Computed values

K2AgF5 [P4/mmm] by DFT-LDA => bulk modulus K 32 GPa
GeClBr [C2/m] by DFT-LDA (remark: without LO-TO splitting) => highest-frequency Γ mode without LO–TO splitting 234 cm⁻¹
ZrNi₂Si₂ [I4/mmm], +1.2% biaxial strain in the (001) plane by r2SCAN meta-GGA => volume 13.7 Å3/atom; vs expt.: unstrained ZrNi2Si2 (I4/mmm): volume 13.61 Å³/atom (diffraction)
TaNb₅N₆ [P6̄] by PET-OMat-S (machine-learned potential) => G_VRH 160.7 GPa, E_Hill 407.9 GPa, frequency of the highest optical mode at Γ in the computed cell 658.9 cm⁻¹, alloy formation enthalpy from the P6̄2m parent compounds TaN and NbN -5.076 meV/atom, Hill-averaged Poisson ratio 0.270, polycrystalline P-wave velocity 7.684 km/s
TaNbB₄ [Pmma], 2 + 2 superlattice by DFT (PBEsol) => Debye temperature derived from elastic moduli 751.1 K
Ti₂MoNbRu₄ [P4/mmm] by HSEsol+SOC => volume 14.4 Å3/atom
Mo₃WS₁₂ [P1] by HLE17 => m_e* 1.01 mₑ
CuGePTe [R3m] by r2SCAN meta-GGA => volume 23.1 Å3/atom
ScZrRh₆ [P4/mmm] by r2SCAN meta-GGA => unit-cell edge length a 5.537 Å, c-axis length 3.911 Å, mass density 10.44 g cm⁻³, nearest-neighbor distance averaged over all atoms 2.760 Å
Ba₃SeTe₂ [Immm] by DFT (PBEsol) => static dielectric constant ε_0 13.9
LuScSe₂BrCl [Pmm2] by DFT-LDA => formation energy from the elements -1.96 eV atom⁻¹
NaGaSi [P63/mmc] by PET-MAD-S 1.6 (machine-learned potential) => bulk modulus K 41 GPa